DFT results

formula & space group & system & functional & remark & net spin moment [μB/atom] & measured \\
\hline
Fe₃Co₂Ga & C2/m & - & DFT-LDA & - & 1.72 & - \\
copper(II) tetracyanoborate (CuB₂C₈N₈) & C2/m & 2D sheet, 1 layer & HSE06+D3 & - & 0.05 & - \\
SrFeO₆I & P312 & - & r²SCAN+rVV10 & not the ground state & 0.56 & - \\
Sr₂CuCrO₃S & P4/nmm & (100) facet, 9.7 Å film & sX-LDA & - & 0.38 & - \\
IrCo₂Al & - & film, in (110) orientation,, about 7 Å thick & DFT-LDA & - & 0.16 & - \\
Cs₂NpBr₆ & Fm3̄m & - & PBEsol+U+D3(BJ) & - & 0.33 & - \\
FeCoPt₂ & I4/mmm & (100) facet, 3.8 Å film & hybrid DFT (HSE06) & - & 1.61 & - \\
LiDySe₂ & R3̄m & - & EV93 & - & 1.25 & - \\
V₂Se₃ & Cm & (010) facet, 10.3 Å film & DFT (r2SCAN) & - & 0.80 & - \\
NiCu & P63/mmc & (10-10) surface, 4.3 Å film & DFT (r2SCAN) & - & 0.28 & - \\
CoCu₄Al₅ & C2/m & (010) facet, 4.0 Å film & DFT (r2SCAN) & - & 0.11 & - \\
LaCrF₆ & Fm3̄m & (001) facet, 4.2 Å film & DFT (PBEsol) & - & 0.38 & - \\
FeNiSe4 & C2/m & sheet, 2 layers & DFT (r2SCAN) & - & 0.28 & - \\
Ta₅Fe & P4/mmm & (110) facet, 6.7 Å film & HISS & - & 0.13 & - \\
CuAgIrBr6 & R3 & - & rVV10 & - & 0.10 & - \\
CoNi₃ & Imm2 & - & hybrid DFT (HSE06) & doubtful: the run may have ended in a false, metastable or unconverged electronic or spin state & 1.09 & CoNi3 (alloy, Fm-3m): saturation moment per atom 0.9625 μB (magnetic induction) \\